{"formula": "hexagonal FeTe", "sg": "P6₃/mmc", "case": "+1% uniaxial strain along [0001]", "xc": "PBE", "D(E) averaged from about 0.2 eV below to about 0.2 eV above E_F [states/eV per atom]": 0.839, "average band velocity magnitude at E_F [10⁵ m/s]": 3.458, "spin polarization P close to the Fermi level [%]": -9.38, "maximum site-projected spin moment [μB]": 1.552, "expt.": "unstrained FeTe (P4/nmm): ordered moment 2.3 μB (for Fe, approximate)"}
{"formula": "fluorite-type ScH₂", "sg": "Fm3̄m", "xc": "PBEsol", "D(E) averaged from about 0.2 eV below to about 0.2 eV above E_F [states/eV per atom]": 0.233, "average band velocity magnitude at E_F [10⁵ m/s]": 5.664}
{"formula": "IrNiSi₂", "sg": "Pmn2₁", "case": "+1.5% biaxial strain in the (001) plane", "xc": "rSCAN", "D(E) averaged from about 0.2 eV below to about 0.2 eV above E_F [states/eV per atom]": 0.165}
{"formula": "RuNiAl2", "sg": "P4/mmm", "xc": "PBE", "D(E) averaged from about 0.2 eV below to about 0.2 eV above E_F [states/eV per atom]": 0.358, "average band velocity magnitude at E_F [10⁵ m/s]": 5.198}
{"formula": "Ni₂CuSn", "sg": "F4̄3m", "xc": "revPBE", "D(E) averaged from about 0.2 eV below to about 0.2 eV above E_F [states/eV per atom]": 0.593, "average band velocity magnitude at E_F [10⁵ m/s]": 5.851}
{"formula": "V2AlC MAX phase", "sg": "P63/mmc", "case": "+1% uniaxial strain along [0001]", "xc": "revTPSS", "D(E) averaged from about 0.2 eV below to about 0.2 eV above E_F [states/eV per atom]": 0.555}
{"formula": "NiPdGeSi", "sg": "Pm", "xc": "PBE", "D(E) averaged from about 0.2 eV below to about 0.2 eV above E_F [states/eV per atom]": 0.293}
{"formula": "Ca₃Hf₃Cd₂C₂", "sg": "P4̄m2", "xc": "SCAN", "D(E) averaged from about 0.2 eV below to about 0.2 eV above E_F [states/eV per atom]": 0.806}
{"formula": "TaInS₂", "sg": "P6̄m2", "xc": "PBEsol", "D(E) averaged from about 0.2 eV below to about 0.2 eV above E_F [states/eV per atom]": 0.312, "average band velocity magnitude at E_F [10⁵ m/s]": 5.020}
{"formula": "Au₄Li", "sg": "R3̄m", "case": "-1.5% biaxial strain in the (0001) plane", "xc": "PBEsol", "D(E) averaged from about 0.2 eV below to about 0.2 eV above E_F [states/eV per atom]": 0.276}
{"formula": "L12 TiPd₃", "xc": "LDA", "remark": "doubtful", "D(E) averaged from about 0.2 eV below to about 0.2 eV above E_F [states/eV per atom]": 0.359}
{"formula": "rutile MoO2", "sg": "P42/mnm", "case": "at 5 GPa, started as rutile", "xc": "PBE", "D(E) averaged from about 0.2 eV below to about 0.2 eV above E_F [states/eV per atom]": 0.322, "spin polarization P close to the Fermi level [%]": 58.59, "maximum site-projected spin moment [μB]": 1.121}
{"formula": "ZrMoN₂", "sg": "P6̄m2", "xc": "WC", "D(E) averaged from about 0.2 eV below to about 0.2 eV above E_F [states/eV per atom]": 0.517, "average band velocity magnitude at E_F [10⁵ m/s]": 2.703}
{"formula": "Sn₄PbSi₃", "sg": "Pmm2", "xc": "LDA", "remark": "doubtful", "D(E) averaged from about 0.2 eV below to about 0.2 eV above E_F [states/eV per atom]": 0.140}
{"formula": "HfTi₃NbN₅", "sg": "R3m", "xc": "r2SCAN", "D(E) averaged from about 0.2 eV below to about 0.2 eV above E_F [states/eV per atom]": 0.397}
{"formula": "La₂VMoN₄", "sg": "P6̄m2", "case": "on the lattice of La2TiMoN4", "xc": "PBEsol", "D(E) averaged from about 0.2 eV below to about 0.2 eV above E_F [states/eV per atom]": 0.417}
{"formula": "A15 V₃Al", "case": "spins alternating (111) planes", "xc": "PBEsol", "D(E) averaged from about 0.2 eV below to about 0.2 eV above E_F [states/eV per atom]": 1.442, "maximum site-projected spin moment [μB]": 0.000}
{"formula": "SrMn₂Si₂", "sg": "P4mm", "xc": "PBEsol", "D(E) averaged from about 0.2 eV below to about 0.2 eV above E_F [states/eV per atom]": 0.592, "spin polarization P close to the Fermi level [%]": -51.96, "maximum site-projected spin moment [μB]": 2.222}
{"formula": "LaMn2Si2", "sg": "I4/mmm", "xc": "WC", "D(E) averaged from about 0.2 eV below to about 0.2 eV above E_F [states/eV per atom]": 0.618, "spin polarization P close to the Fermi level [%]": -11.15, "maximum site-projected spin moment [μB]": 1.890, "expt.": "ordered moment 2.74 μB (for Mn, 4.2 K, neutron powder diffraction)"}
{"formula": "W₂N", "sg": "I4₁/amd", "xc": "PBEsol", "D(E) averaged from about 0.2 eV below to about 0.2 eV above E_F [states/eV per atom]": 0.564}
{"formula": "rock-salt VN", "xc": "PBE", "D(E) averaged from about 0.2 eV below to about 0.2 eV above E_F [states/eV per atom]": 0.844}
{"formula": "TiMoN₂", "sg": "P3̄m1", "xc": "PBEsol+SOC", "D(E) averaged from about 0.2 eV below to about 0.2 eV above E_F [states/eV per atom]": 0.270, "average band velocity magnitude at E_F [10⁵ m/s]": 3.626}
{"formula": "RhNiAl2", "sg": "P4/mmm", "case": "-3.6% biaxial strain in the (001) plane", "xc": "RPBE", "D(E) averaged from about 0.2 eV below to about 0.2 eV above E_F [states/eV per atom]": 0.382, "average band velocity magnitude at E_F [10⁵ m/s]": 5.233, "total energy per atom referenced to zero strain [meV/atom]": 15.68, "⟨σ_∥⟩ (tension positive) [GPa]": -5.345}
{"formula": "TiReS4", "case": "sheet", "xc": "PBE+SOC", "D(E) averaged from about 0.2 eV below to about 0.2 eV above E_F [states/eV per atom]": 0.307}
{"formula": "NbMoS₄", "sg": "P6̄m2", "case": "-0.5% uniaxial strain along [1-100]", "xc": "r2SCAN", "D(E) averaged from about 0.2 eV below to about 0.2 eV above E_F [states/eV per atom]": 0.414}
{"formula": "HfSiGe2", "sg": "R3m", "xc": "PBEsol+SOC", "remark": "doubtful", "D(E) averaged from about 0.2 eV below to about 0.2 eV above E_F [states/eV per atom]": 0.331}
{"formula": "Nb₃WMo₃", "sg": "R3m", "case": "+3% biaxial strain in the (0001) plane, other dimensions held", "xc": "r2SCAN", "D(E) averaged from about 0.2 eV below to about 0.2 eV above E_F [states/eV per atom]": 0.773, "total energy per atom referenced to zero strain [meV/atom]": 40.24, "⟨σ_∥⟩ (tension positive) [GPa]": 12.14}
{"formula": "Y₂PdInGe₄", "sg": "P4/mmm", "xc": "PBE", "D(E) averaged from about 0.2 eV below to about 0.2 eV above E_F [states/eV per atom]": 0.497}
{"formula": "ordered W₀.₅Mo₀.₅", "sg": "Cmmm", "xc": "SCAN", "D(E) averaged from about 0.2 eV below to about 0.2 eV above E_F [states/eV per atom]": 0.473, "average band velocity magnitude at E_F [10⁵ m/s]": 8.424}
{"formula": "hexagonal ReB₂", "case": "+1% uniaxial strain along [1-100]", "xc": "PBEsol", "D(E) averaged from about 0.2 eV below to about 0.2 eV above E_F [states/eV per atom]": 0.211, "total energy per atom referenced to zero strain [meV/atom]": 1.687, "uniaxial stress σ (positive in tension) [GPa]": 5.959}
{"formula": "ScB₃N₄", "sg": "Imm2", "case": "on the lattice of AlB3N4", "xc": "r2SCAN+rVV10", "D(E) averaged from about 0.2 eV below to about 0.2 eV above E_F [states/eV per atom]": 0.142}
{"formula": "antiperovskite Sc3InN", "sg": "Pm-3m", "case": "-4.5% biaxial strain in the (001) plane", "xc": "r2SCAN+SOC", "D(E) averaged from about 0.2 eV below to about 0.2 eV above E_F [states/eV per atom]": 0.428}